Computed values

zincblende CdS, +2% uniaxial strain parallel to [001]
functional: hybrid DFT (HSE06)
calculated band gap: 1.87 eV
observed: unstrained CdS (cubic, F-43m): band gap = 2.5 eV (298 K)

CoPS (#31)
functional: hybrid DFT (HSE06)
calculated band gap: 1.16 eV
observed: CoPS (pyrite-type derivative, tetragonal): band gap = 0.4 eV (298 K)

Hg2Mg2STe2Se (#38)
functional: DFT (r2SCAN)
calculated band gap: 0.79 eV

strontium silver selenide (SrAg2Se2) (#164), using the SrAg2S2 cell parameters
functional: WC
calculated band gap: 0.50 eV

lead tin telluride (Pb4SnTe5) (#166)
functional: hybrid DFT (HSE06)
calculated band gap: 0.98 eV
observed: Pb0.8Sn0.2Te (alloy, Fm-3m): band gap = 0.21 eV (300 K, p-type, near-surface region, from extrapolation of capacitance curve, electrolyte capacitance-voltage)

BaAgCu intermetallic (#187)
functional: BLYP
calculated band gap: 0.00 eV

AgNi4Sn intermetallic (#216), using the AgCu4Sn cell parameters
functional: PBEsol+SOC
calculated band gap: 0.00 eV

yttrium scandium germanide (YScGe2) (#6)
functional: HSE12
calculated band gap: 0.00 eV

Zr2AlN (C2/m)
functional: hybrid DFT (HSE06)
calculated band gap: 0.00 eV

Ca2La4CoNi3 intermetallic (#8), biaxial ε_∥ = -2%, (001) plane
functional: r2SCAN+SOC
calculated band gap: 0.00 eV

Al4NPAs2 (#111), biaxial ε_∥ = -1%, (001) plane
functional: DFT-LDA
calculated band gap: 0.00 eV

AgAlSnTe4 (I-4)
functional: r2SCAN+rVV10
calculated band gap: 0.89 eV

MgLaCd2 intermetallic (#225)
functional: hybrid DFT (HSE06)
calculated band gap: 0.00 eV

Li4SO3H4 (#6)
functional: hybrid DFT (HSE06)
calculated band gap: 5.17 eV

yttrium gallium hydride (YGaH6) (#166)
functional: WC
calculated band gap: 0.00 eV

AgInGeTe4 (#82)
functional: evGW0@r2SCAN
calculated band gap: 1.30 eV

Al2NP (#31)
functional: hybrid DFT (HSE06)
calculated band gap: 1.10 eV

FrNa2I2Br (#8)
functional: hybrid DFT (HSE06)
calculated band gap: 4.12 eV

KTlBa2Br6 (R3)
functional: B3PW91
calculated band gap: 5.72 eV

KAgNaIrH6 (#216)
functional: evGW@r2SCAN
calculated band gap: 5.07 eV

SnSi7C2Ge6 (#44)
functional: DFT (PBEsol)
calculated band gap: 0.00 eV

rocksalt PbSe
functional: MN12-SX
calculated band gap: 1.13 eV
observed: band gap = 0.27 eV (powder, diffuse reflectance)

Mg2LaYPd2Si4 (#21)
functional: DFT (r2SCAN)
calculated band gap: 0.00 eV

V7W intermetallic (#139)
functional: HISS
calculated band gap: 0.00 eV